Calculated properties

stishovite (SiO2) [P42/mnm], N substituting for O, 1 in 16; PBE; calculated max. energy gap near EF 4.368 eV; calculated highest occupied to lowest unoccupied eigenvalue gap 0.858 eV [measured: undoped SiO2 (P42/mnm): optical gap = 8.75 eV (single crystal, 290 K, optical absorption threshold)]
ReSTe [#216]; PBE; volume 21.9 Å³ per atom [measured: volume = 21.11 Å³/atom (296 K, diffraction)]
ordered GeS0.5Te0.5 [#26]; PBE0@PBE; calculated electronic band gap 1.69 eV
1T-SnSSe; PBEsol (remark: doubtful: it includes the strain energy of another functional's geometry); formation enthalpy -0.39 eV atom⁻¹
theta-Al2O3; HSE06@PBE; calculated electronic band gap 6.49 eV [measured: band gap = 7.4 eV (θ)]
TaHfC2 [#166], B dopant on a C site (B_C), 1 in every 14 substituted; PBE; density of states N(E) averaged over approximately EF ± 0.4 eV 0.272 states/eV per atom
Al2CuMg [#63], neutral interstitial H atom (H_i), 32-atom cell, chemical potentials of the pure elements; WC (remark: doubtful: it includes the strain energy of another functional's geometry); defect formation enthalpy ΔHf 0.42 eV
delafossite CoPtO2, Cu dopant on a Co site (Cu_Co), Cu doping level: 14.3%; LDA; density of states N(E) averaged over approximately EF ± 0.4 eV 0.465 states/eV per atom; DOS spin polarization near EF -9.79 %; total spin moment per cell 1.599 μ_B; maximum spin magnetic moment on a single atom 0.557 μ_B
ordered Al0.5In0.5BN2 [#8]; SCAN; effective mass of electrons 0.31 mₑ
MoSeTe [#186], nanosheet, 2-layer; LDA; energy of cleavage 0.28 J/m²
Sn2SiGe3 [#156], neutral Ge-on-Si antisite defect (Ge_Si), 24-site supercell; PBEsol; density of states N(E) averaged over approximately EF ± 0.4 eV 0.087 states/eV per atom
InAlAsSb [R3m], neutral Sb vacancy, under -1.2% of biaxial strain in the (0001) plane (on the ordered crystal's own axes), 28-atom cell; PW91 (remark: doubtful: the moment doesn't fit the electron count, so bands are partly filled on this k-mesh); total spin moment per cell 0.556 μ_B; maximum spin magnetic moment on a single atom 0.037 μ_B
rock-salt TiN [Fm-3m], (110) surface, 7.5 Å film; rVV10; work function φ 3.38 eV [measured: TiN (Fm-3m): work function = 4.7 eV]
Ni3TeP3Cl3 [#146], nanosheet, 1 monolayer; LDA (remark: doubtful); work function φ 4.41 eV
ordered Hf0.8Zr0.2Se2 [#12], nanosheet, 2-layer; r2SCAN+rVV10; conduction band minimum below the vacuum level 5.09 eV
1T-TiSe2 [P-3m1], sheet, 4 layers; PBE; work function φ 5.33 eV
4H-SnS2, nanosheet, 2-layer; PBE+D3(BJ); calculated electronic band gap 1.45 eV [measured: bulk SnS2 (4-layer polytype, P63mc): band gap = 2.22 eV (optical absorption)]
NiFe5CoMn [#123]; PBE (remark: doubtful); mean nearest-neighbour (NN) spacing 2.468 Å
ordered Ga0.8Al0.2As [#8]; PBEsol; calculated minimum direct band gap 0.983 eV [measured: Ga0.8Al0.2As (alloy, F-43m): band gap = 1.76 eV (film, low temperature, -400 mV bias, photocurrent onset)]
ordered TiSi0.5Ge0.5 [#12], (010) slab, 5.5-Å-thick slab; PBEsol; mean nearest-neighbour (NN) spacing 2.587 Å; z_max − z_min of the slab's atomic positions 3.969 Å; shortest interatomic contact 2.515 Å
AlB5N6 [P-62m]; r2SCAN (remark: doubtful: it includes the strain energy of another functional's geometry); formation energy referenced to the P-6m2 phases of BN and AlN 161.9 meV/atom
IrO2 [#136], P dopant on an O site (P_O), 1 in every 16 substituted; PBE; a-axis length 4.609 Å; lattice constant c 3.226 Å; average bond length at the dopant site (3 nearest neighbors) 2.129 Å; change in average atomic volume 4.167 %
CuAl2, slab cut parallel to the (001) plane, slab thickness ca. 13 Å, Miller indices {111} in the underlying cubic lattice, Rh substitution at the outermost Cu positions; LDA; density of states N(E) averaged over approximately EF ± 0.2 eV 0.394 states/eV per atom
ordered In0.5Ga0.5Se [#160], nanosheet, 4-layer; HSE06@PBE; calculated electronic band gap 1.14 eV
alpha-SnO [P4/nmm], sheet, 5 layers; PBE+D3(BJ); calculated minimum direct band gap 1.777 eV [measured: bulk SnO (P4/nmm): smallest direct gap = 2.27 eV]
spinel SnZn2O4 [#227], neutral Zn vacancy defect (v_Zn), 28-atom cell, chemical potentials of the pure elements; r2SCAN; defect formation enthalpy ΔHf 6.39 eV
Mg2TiGeO6 [R3], neutral F interstitial, 40-atom cell; AM05; calculated max. energy gap near EF 2.987 eV; calculated highest occupied to lowest unoccupied eigenvalue gap 0.000 eV
AgMg2 [#139]; PBEsol; elastic-constant Debye temperature TD 304.1 K
ordered Cd0.5Hg0.5S0.5Te0.5 [#156], (11-20) slab, 6.5-Å-thick slab; PBE; conduction band minimum below the vacuum level 3.99 eV
KSb [#14], (010) slab, 7.1-Å-thick slab; PBE+D3 (remark: doubtful: it includes the strain energy of another functional's geometry); surface energy γ 0.40 J/m²
cubic K2SnCl6 [Fm-3m]; PBEsol; static relative permittivity 14.0
Mo3TaN4 [#164]; PET-OMAD-S (machine-learned potential); bulk modulus B 339 GPa